Compound & Symmetry & System & expt. & Functional & Remark & Result \\
\hline
rhombohedral YScO$_3$ & R3c & - & - & mBJ & doubtful & electron band mass 2.21 m_e \\
monoclinic SnGe$_5$Se$_2$Te$_4$ & Cm & -1% uniaxial strain along [001] & - & PET-OMat-S (machine-learned potential) & - & atomic volume 28 Å^3/atom \\
orthorhombic TiLa$_2$O$_5$ & Pnma & +2% biaxial strain in the (001) plane & unstrained TiLa2O5 (Pnma): volume 15.32 Å³/atom (diffraction) & GGA-PBEsol & - & atomic volume 15 Å^3/atom \\
tetragonal BiMg$_{14}$LiO$_{16}$ & P4/mmm & - & - & PBE0@PBE & - & calculated lowest direct bandgap 4.008 eV \\
orthorhombic TiSnPb$_2$O$_6$ & Imm2 & - & - & PBEsol+U & doubtful & electron band mass 0.35 m_e \\
RhRu2Al3 & P-3m1 & - & - & LAK & - & electronic DOS in a window of about ±0.2 eV centered on the Fermi energy 0.447 states/eV per atom \\
tetragonal PdNi & P4mm & - & - & GGA-PBEsol & - & atomic volume 13 Å^3/atom \\
orthorhombic MoNbN$_2$ & Pmm2 & - & - & GGA-PBEsol & - & formation energy from the elements -1.0 eV atom⁻¹ \\